DFT results

| crystal | symmetry | system | measured | functional | remark | result |
|---|---|---|---|---|---|---|
| As2Ga2ORb2 | C2/m | - | - | DFT (PBEsol) | doubtful | static dielectric constant 13.1 |
| O1-nickel dioxide | P-3m1 | Sn at the Ni position, 1 out of 9 | - | DD-r²SCANH | - | theoretical widest gap near the Fermi level 2.083 eV; theoretical gap between filled and empty levels 2.083 eV |
| Fe2Mn | Fmmm | - | - | DFT-LDA | - | density of states within about 0.2 eV of the Fermi level 1.208 states/eV per atom; mean Fermi velocity 3.054 10⁵ m/s; spin polarisation near the Fermi level 40.08 %; largest spin moment on one atom 2.070 μB |
| YAgSe2 | P-3m1 | - | - | DFT (PBEsol) | - | bulk modulus 68 GPa |
| Al3P2Sb | P3m1 | S at the P position (site 1 of 2), 1 out of 18 | - | revTPSS | doubtful: it includes the strain energy of another functional's geometry | substitution energy 0.18 eV |
| AcNaPb2S4 | I4/mmm | (100) surface plane, t_film = 11.8 Å | - | HSEsol | - | electron affinity 2.57 eV |
| Ni2VZn | P4/mmm | - | - | DFT (PBEsol) | without LO-TO splitting | highest zone-center phonon frequency 306 cm-1 |
| ordered Hg0.5Zn0.5Se | Pna21 | (100) surface plane, t_film = 3.6 Å | - | HLE16 | - | ionization energy 7.05 eV |
| Al5Ba5Sn | P-6m2 | Ga at the Al position (4-fold site), 1 out of 20 | - | rMS-RPBEl | doubtful: it includes the strain energy of another functional's geometry | substitution energy -0.20 eV |
| InTi | - | (001)-cut slab, film thickness ca. 10 Å, Miller–Bravais indices {10-10} in the hexagonal parent, Ga substitution at the outermost In positions | - | r2SCAN meta-GGA | doubtful | work function 4.54 eV |
| Mn4V3W | Pmmm | neutral Mn-on-vanadium antisite defect (14-fold site), simulation box of 32 atoms | - | DFT (PBEsol) | - | density of states within about 0.4 eV of the Fermi level 0.693 states/eV per atom; spin polarisation near the Fermi level 12.30 %; net spin moment of the cell 3.505 μB; largest spin moment on one atom 2.582 μB |
| CdCu2GeSe2Te2 | Fmm2 | Br at the Te position, 1 out of 8 | - | r2SCAN meta-GGA | - | density of states within about 0.4 eV of the Fermi level 0.301 states/eV per atom |
| Ge9Si2Sn3 | P1 | neutral Ge monovacancy (site 2 of 9), 28-atom supercell, referenced to the pure elements | - | DFT-LDA | doubtful: it includes the strain energy of another functional's geometry | formation energy 1.99 eV |
| OZr3 | P6322 | H at the O position, 1 out of 6 | - | DFT (PBEsol) | - | density of states within about 0.4 eV of the Fermi level 0.742 states/eV per atom |
| SnAt2 | - | Ag substituting for Sn in a sheet, 1 in 12 | - | DFT (PBEsol) | - | work function 5.30 eV |
| AgBa2O4 | I4/mmm | - | - | r2SCAN meta-GGA | - | lattice constant a 4.164 Å; lattice constant c 13.05 Å; density 6.553 g/cm³; mean distance to the nearest neighbour 2.222 Å; shortest distance between two atoms 2.047 Å |
| AuPS2 | Pm | free-standing 2D crystal, 3 layers thick | - | HSE06+D3 | - | theoretical smallest direct gap 1.396 eV |
| α-cristobalite SiO2 | P41212 | (001) surface, 7.0 Å film | bulk SiO2 (P42/mnm): optical gap = 8.75 eV (single crystal, 290 K, optical absorption threshold) | N12-SX | - | theoretical smallest direct gap 5.545 eV |
| CdHg2SSe2 | Cmc21 | (100) surface, 12.8 Å film | - | HSE06 hybrid DFT | - | ionization energy 6.16 eV |
| IrPdSnZn | I-4m2 | neutral Zn-on-Ir antisite defect, 32-atom supercell, referenced to the pure elements | - | DFT (PBEsol) | - | formation energy 1.05 eV |
| Ca2MnO6Sb | P21/m | Fe at the Mn position, 1 out of 4 | - | r2SCAN meta-GGA | not the ground state | net spin moment of the cell 17 μB; largest spin moment on one atom 4.013 μB |
| Au3Ba2MgZn4 | P-4m2 | Ag at the Mg position, 1 out of 4 | - | r2SCAN meta-GGA | - | density of states within about 0.4 eV of the Fermi level 0.490 states/eV per atom |
| CuGaO6Si2 | R3 | neutral O monovacancy (next to 1 Ga and 2 Si), simulation box of 40 atoms | - | HSEsol | - | theoretical widest gap near the Fermi level 2.844 eV; theoretical gap between filled and empty levels 2.844 eV |
| Ba2IrAgC | P4/mmm | neutral Ba vacancy, 30-atom cell | - | r2SCAN meta-GGA | - | density of states within about 0.4 eV of the Fermi level 0.355 states/eV per atom |